1. cubic PrO2, P = 12 GPa: DFT (PBEsol) a-axis lattice constant 5.256 Å, ρ_calc 7.910 g/cm^3, mean distance to the closest neighbouring atom 2.276 Å, min. Pr–1NN distance 2.276 Å, longest center-to-vertex distance in the Pr coordination polyhedron 2.276 Å, relative volume variation -5.532 %; vs experimental value: PrO2 (Fm-3m) at ambient pressure: a = 5.394 Å (powder, X-ray diffraction)
2. GaCdCuO3 [P3m1], P = 8 GPa: r2SCAN meta-GGA a-axis lattice constant 3.018 Å, c-axis lattice parameter 8.074 Å, ρ_calc 7.655 g/cm^3, mean distance to the closest neighbouring atom 2.077 Å, min. O–1NN distance 1.983 Å, longest center-to-vertex distance in the O coordination polyhedron 2.262 Å
3. Ni4Ag5Sn3 [P3m1], at 1.5 GPa: DFT (PBEsol) a-axis lattice constant 4.409 Å, c-axis lattice parameter 10.99 Å, ρ_calc 10.14 g/cm^3, mean distance to the closest neighbouring atom 2.611 Å, min. Ag–1NN distance 2.589 Å, longest center-to-vertex distance in the Ag coordination polyhedron 3.453 Å
4. AlInSc5N7 [Cm], -1.6% (001) biaxial strain: r2SCAN meta-GGA a-axis lattice constant 13.58 Å, lattice constant b 3.120 Å, c-axis lattice parameter 7.800 Å, ρ_calc 5.032 g/cm^3, mean distance to the closest neighbouring atom 2.168 Å, min. Al–1NN distance 2.131 Å
5. Hf3CN2 [C2/m], C2/m order with 50% unlike pairs: r2SCAN meta-GGA a-axis lattice constant 16.72 Å, lattice constant b 3.220 Å, c-axis lattice parameter 5.581 Å, ρ_calc 13.49 g/cm^3, mean distance to the closest neighbouring atom 2.259 Å, β angle of the conventional unit cell 109.5 deg
6. PrNi10Ge2 [P4/nmm]: DFT (PBE) a-axis lattice constant 8.329 Å, c-axis lattice parameter 4.778 Å
7. NiRbCl3 [P63/mmc], uniaxial [0001] strain of +1%: r2SCAN meta-GGA a-axis lattice constant 6.958 Å, c-axis lattice parameter 5.943 Å, ρ_calc 3.339 g/cm^3, mean distance to the closest neighbouring atom 2.620 Å, min. Ni–1NN distance 2.405 Å, longest center-to-vertex distance in the Ni coordination polyhedron 2.405 Å; vs experimental value: unstrained NiRbCl3 (P63/mmc): a = 6.955, c = 5.906 Å (diffraction)
8. ZnO [P4/mmm], -2% biaxial strain in the (001) plane: rev-vdW-DF2 a-axis lattice constant 2.784 Å, ρ_calc 4.902 g/cm^3, mean distance to the closest neighbouring atom 1.968 Å, min. O–1NN distance 1.968 Å, longest center-to-vertex distance in the O coordination polyhedron 1.968 Å; vs experimental value: unstrained ZnO (hexagonal, P63mc): density 5606 kg/m³ (293 K)
9. TaFeLiO4 [P4122]: PBE+U a-axis lattice constant 6.302 Å, c-axis lattice parameter 8.278 Å
10. Cd6SSe5 [P3m1]: DFT (PBEsol) a-axis lattice constant 4.271 Å, c-axis lattice parameter 20.92 Å, ρ_calc 5.534 g/cm^3, mean distance to the closest neighbouring atom 2.603 Å
11. CsCl-type RuTi, P = 7.5 GPa: DFT (PBEsol) a-axis lattice constant 3.014 Å, ρ_calc 9.032 g/cm^3, mean distance to the closest neighbouring atom 2.610 Å, min. Ti–1NN distance 2.610 Å, longest center-to-vertex distance in the Ti coordination polyhedron 2.610 Å, relative volume variation -2.971 %; vs experimental value: RuTi (CsCl type, Pm-3m) at ambient pressure: a = 3.06 Å
12. In8Mn4Pr [I4/mmm]: DFT (PBE) a-axis lattice constant 9.792 Å, c-axis lattice parameter 5.737 Å
13. Ga4InYN6 [Cm]: DFT (PBE) a-axis lattice constant 5.862 Å, lattice constant b 10.18 Å, c-axis lattice parameter 5.354 Å, ρ_calc 5.889 g/cm^3, mean distance to the closest neighbouring atom 2.011 Å, β angle of the conventional unit cell 90.07 deg
14. KI [Fm-3m], at 6 GPa: r2SCAN meta-GGA a-axis lattice constant 6.514 Å, ρ_calc 3.989 g/cm^3, mean distance to the closest neighbouring atom 3.257 Å, min. K–1NN distance 3.257 Å, longest center-to-vertex distance in the K coordination polyhedron 3.257 Å, relative volume variation -22.60 %; vs experimental value: KI (B1, Fm-3m) at ambient pressure: density 3.13 g/cm³; KI (Fm-3m) at ambient pressure: a = 7.05 Å (298 K)
15. IrRhO4 [Cmmm], -2% (100) biaxial strain: DFT (PBE) a-axis lattice constant 6.454 Å, lattice constant b 6.316 Å, c-axis lattice parameter 3.088 Å, ρ_calc 9.474 g/cm^3, mean distance to the closest neighbouring atom 1.951 Å, min. Ir–1NN distance 1.961 Å
16. FeSnAs2O8 [C2/m]: PBE+U a-axis lattice constant 8.358 Å, lattice constant b 5.598 Å, c-axis lattice parameter 6.831 Å, β angle of the conventional unit cell 92.30 deg